silver iridium tungsten oxide Ag2IrWO6 [P2/m] by PET-OMat, harmonic, on a structure that the potential relaxed and DFT didn't → MLIP-predicted lowest ω_opt(Γ) (< 0 if imaginary) -66 cm^-1, highest zone-centre mode wavenumber from an ML force field neglecting LO/TO splitting 871 cm^-1, lowest cell-doubling zone-boundary phonon frequency (MLIP, imaginary modes shown as negative) -66 cm^-1, most negative phonon frequency (MLIP, 0 if no imaginary modes) -66 cm^-1, maximum phonon frequency (machine-learning potential) 873 cm^-1
Ca-Mo-Au compound CaMo4Au2 [R-3m] by PET-MAD, harmonic, on a structure that the potential relaxed and DFT didn't → MLIP-predicted lowest ω_opt(Γ) (< 0 if imaginary) 8 cm^-1, highest zone-centre mode wavenumber from an ML force field neglecting LO/TO splitting 235 cm^-1, lowest cell-doubling zone-boundary phonon frequency (MLIP, imaginary modes shown as negative) -28 cm^-1, most negative phonon frequency (MLIP, 0 if no imaginary modes) -28 cm^-1, maximum phonon frequency (machine-learning potential) 241 cm^-1
Zr2SiN4 [Pmma] by PET-MAD, harmonic, on a structure that the potential relaxed and DFT didn't → MLIP-predicted lowest ω_opt(Γ) (< 0 if imaginary) 76 cm^-1, highest zone-centre mode wavenumber from an ML force field neglecting LO/TO splitting 824 cm^-1, lowest cell-doubling zone-boundary phonon frequency (MLIP, imaginary modes shown as negative) 38 cm^-1, most negative phonon frequency (MLIP, 0 if no imaginary modes) 0 cm^-1, maximum phonon frequency (machine-learning potential) 859 cm^-1, average phonon frequency from a machine-learning interatomic potential 433 cm^-1
GeMnO6Te [P-31c] by PET-OMat, harmonic, on a structure that the potential relaxed and DFT didn't → MLIP-predicted lowest ω_opt(Γ) (< 0 if imaginary) 68 cm^-1, highest zone-centre mode wavenumber from an ML force field neglecting LO/TO splitting 692 cm^-1, lowest cell-doubling zone-boundary phonon frequency (MLIP, imaginary modes shown as negative) 45 cm^-1, most negative phonon frequency (MLIP, 0 if no imaginary modes) 0 cm^-1, maximum phonon frequency (machine-learning potential) 693 cm^-1, average phonon frequency from a machine-learning interatomic potential 380 cm^-1
La2NbAg [P4/nmm] by PET-OMat, harmonic, on a structure that the potential relaxed and DFT didn't → MLIP-predicted lowest ω_opt(Γ) (< 0 if imaginary) 1 cm^-1, highest zone-centre mode wavenumber from an ML force field neglecting LO/TO splitting 253 cm^-1, lowest cell-doubling zone-boundary phonon frequency (MLIP, imaginary modes shown as negative) -98 cm^-1, most negative phonon frequency (MLIP, 0 if no imaginary modes) -98 cm^-1, maximum phonon frequency (machine-learning potential) 253 cm^-1
bismuth scandium tin oxide BiScSnO5 [P21/c] by PET-MAD, harmonic, on a structure that the potential relaxed and DFT didn't → MLIP-predicted lowest ω_opt(Γ) (< 0 if imaginary) 65 cm^-1, highest zone-centre mode wavenumber from an ML force field neglecting LO/TO splitting 692 cm^-1, lowest cell-doubling zone-boundary phonon frequency (MLIP, imaginary modes shown as negative) 44 cm^-1, most negative phonon frequency (MLIP, 0 if no imaginary modes) 0 cm^-1, maximum phonon frequency (machine-learning potential) 720 cm^-1, average phonon frequency from a machine-learning interatomic potential 331 cm^-1
CuScO [R3] by PET-MAD, harmonic, on a structure that the potential relaxed and DFT didn't → MLIP-predicted lowest ω_opt(Γ) (< 0 if imaginary) 17 cm^-1, highest zone-centre mode wavenumber from an ML force field neglecting LO/TO splitting 706 cm^-1, lowest cell-doubling zone-boundary phonon frequency (MLIP, imaginary modes shown as negative) 9 cm^-1, most negative phonon frequency (MLIP, 0 if no imaginary modes) 0 cm^-1, maximum phonon frequency (machine-learning potential) 706 cm^-1, average phonon frequency from a machine-learning interatomic potential 270 cm^-1
Al2BGaN4 [P21] by PET-MAD, harmonic, on a structure that the potential relaxed and DFT didn't → MLIP-predicted lowest ω_opt(Γ) (< 0 if imaginary) 18 cm^-1, highest zone-centre mode wavenumber from an ML force field neglecting LO/TO splitting 1519 cm^-1, lowest cell-doubling zone-boundary phonon frequency (MLIP, imaginary modes shown as negative) 7 cm^-1, most negative phonon frequency (MLIP, 0 if no imaginary modes) 0 cm^-1, maximum phonon frequency (machine-learning potential) 1519 cm^-1, average phonon frequency from a machine-learning interatomic potential 575 cm^-1
Pd-Cu-Bi compound PdCu2Bi [Pmmn] by PET-MAD, harmonic, on a structure that the potential relaxed and DFT didn't → MLIP-predicted lowest ω_opt(Γ) (< 0 if imaginary) 51 cm^-1, highest zone-centre mode wavenumber from an ML force field neglecting LO/TO splitting 208 cm^-1, lowest cell-doubling zone-boundary phonon frequency (MLIP, imaginary modes shown as negative) -14 cm^-1, most negative phonon frequency (MLIP, 0 if no imaginary modes) -14 cm^-1, maximum phonon frequency (machine-learning potential) 211 cm^-1
O4PtSi [P-3] by PET-MAD, harmonic, on a structure that the potential relaxed and DFT didn't → MLIP-predicted lowest ω_opt(Γ) (< 0 if imaginary) -17 cm^-1, highest zone-centre mode wavenumber from an ML force field neglecting LO/TO splitting 1257 cm^-1, lowest cell-doubling zone-boundary phonon frequency (MLIP, imaginary modes shown as negative) -17 cm^-1, most negative phonon frequency (MLIP, 0 if no imaginary modes) -17 cm^-1, maximum phonon frequency (machine-learning potential) 1257 cm^-1
tellurium(IV) oxide (TeO2) [Pbcn] by a learned potential, harmonic, on a structure that the potential relaxed and DFT didn't → MLIP-predicted lowest ω_opt(Γ) (< 0 if imaginary) 20 cm^-1, highest zone-centre mode wavenumber from an ML force field neglecting LO/TO splitting 719 cm^-1, lowest cell-doubling zone-boundary phonon frequency (MLIP, imaginary modes shown as negative) 20 cm^-1, most negative phonon frequency (MLIP, 0 if no imaginary modes) 0 cm^-1, maximum phonon frequency (machine-learning potential) 752 cm^-1, average phonon frequency from a machine-learning interatomic potential 356 cm^-1 [measured: TeO2 (P43212): highest zone-centre phonon 786 cm⁻¹ (single crystal, 85 K, Raman scattering)]
cobalt aluminum telluride Co5Al2Te3 [P-3m1] by PET-OMat, harmonic, on a structure that the potential relaxed and DFT didn't → MLIP-predicted lowest ω_opt(Γ) (< 0 if imaginary) 3 cm^-1, highest zone-centre mode wavenumber from an ML force field neglecting LO/TO splitting 384 cm^-1, lowest cell-doubling zone-boundary phonon frequency (MLIP, imaginary modes shown as negative) -85 cm^-1, most negative phonon frequency (MLIP, 0 if no imaginary modes) -85 cm^-1, maximum phonon frequency (machine-learning potential) 418 cm^-1